HSE06@PBE run on Cs2HgS2 in Pbam finished: computed electronic band gap = 3.28 eV
GW (G₀W₀@PBE) run on AuScSn2O6 in Pmm2, at 2.5 GPa finished: computed electronic band gap = 1.76 eV
HSE06@PBE run on Cs4HfSnCl12 in R-3m, (10-10) in-plane biaxial strain of -3% finished: computed electronic band gap = 4.24 eV
DFT-LDA run on VSnZrSe6 in P3m1 finished: computed electronic band gap = 0.00 eV
rev-vdW-DF2 run on CdI2-type PtSe2, +2% uniaxial deformation along [0001] finished: computed electronic band gap = 0.00 eV [experiment: PtSe2 (1T, P-3m1): band gap 0.62 eV (film, bilayer, scanning tunneling spectroscopy)]
r²SCAN+D4 run on 2H-SiC, wurtzite starting geometry finished: computed electronic band gap = 2.66 eV [experiment: band gap 3.3 eV (2H, 298 K, indirect, approximate)]
HSE06@PBE run on AlGe2TaO6 in Fm-3m, at 2.5 GPa finished: computed electronic band gap = 3.19 eV
r2SCAN meta-GGA run on Cd4SnS3Te2 in I4mm, at 0.5 GPa finished: computed electronic band gap = 0.00 eV
HSE06@PBE run on Bi4NO4Br in C2/m, -4.5% uniaxial deformation along [010] finished: computed electronic band gap = 1.46 eV
r²SCAN+D4 run on Rb5PI2 in P4/mmm finished: computed electronic band gap = 0.91 eV
PBE+D3(BJ) run on BiI in Pm-3m finished: computed electronic band gap = 0.00 eV [experiment: BiI (C2/m): band gap 0.09 eV (ARPES)]
HSEsol run on cubic LaAlO3 in Pm-3m finished: computed electronic band gap = 4.75 eV [experiment: LaAlO3 (R-3c): band gap 5.6 eV (single crystal, optical measurement)]